Computed values

Ba5 O1 S4 (I4), (001) surface plane
functional: DFT-r2SCAN
surface energy: 0.41 J/m2

orthorhombic BiCrO₃
functional: DFT-HSE06
largest atomic moment: 2.43 μB
magnetisation: 0.00 T
lead of parallel spins over the best other order: -33 meV per magnetic atom
lab value: BiCrO3 (C2/c): saturation moment per atom = 0.01 μB (in a saturating field, approximate weak net moment of antiferromagnet, below 120 K); BiCrO3 (monoclinic distorted perovskite, C2/c): ordered moment = 2.55 μB (powder, for Cr, neutron diffraction)

UO2 (Fm-3m)
functional: DFT-r2SCAN
density: 10.96 g/cm³
energy above competing phases: 20 meV/atom
cohesive energy: 7.39 eV/atom
lab value: density = 10.96 g/cm³ (face-centred cubic), cohesive energy = 7.303 eV per atom (heats of formation)

Co4 Fe1 Ga1 (C2/m), (310) surface plane
functional: DFT-r2SCAN
work function: 4.77 eV

Er3Co2Ge4 (C2/m)
functional: DFT-r2SCAN
remark: 4f moments left out
largest atomic moment: 1.13 μB
magnetisation: 0.00 T
size of the spin polarisation at Fermi level: 0.00 %
lead of parallel spins over the best other order: -15 meV per magnetic atom

Al1 Co1 Ru1 Ti1 (F4̄3m)
functional: the RPA on the bulk modulus (on r²SCAN's orbitals)
bulk modulus by the RPA: 195 GPa

Al1 K2 Na1 O3 (Cmme), (111) surface plane
functional: DFT-r2SCAN
ionization energy: 2.51 eV

Al4 Dy1 Fe1 (Pmma)
functional: DFT-r2SCAN
remark: 4f moments left out
largest atomic moment: 1.34 μB
magnetisation: 0.00 T
size of the spin polarisation at Fermi level: 0.00 %
lead of parallel spins over the best other order: -33 meV per magnetic atom

Co8 Pt3 (C2/m), (113) surface plane
functional: DFT-r2SCAN
work function: 5.07 eV

Mo3 V1 (Fm3̄m)
functional: DFT-r2SCAN
volume: 15.0 Å³/atom

Cu2 Mo1 O5 (C2/m)
functional: r²SCAN+U+rVV10
remark: the magnetic order is undecided
largest atomic moment: 0.70 μB
magnetisation: 0.11 T
lead of parallel spins over the best other order: -6 meV per magnetic atom

SrCa(O2)2 (C2)
functional: DFT-HSE06
computed band gap: 5.10 eV